Computed values

beta-GaS (P6_3/mmc), under biaxial strain of -2.25% in the (0001) plane, other dimensions fixed; PBE+D3(BJ); lowest optical phonon at the zone centre (negative if imaginary): 31.85 cm⁻¹
face-centered cubic Hf; MACE-MPA-0 (machine-learned potential); volume: 22.2 Å³/atom; vs experimental value: Hf (P63/mmc): volume 22.35 Å³/atom (diffraction)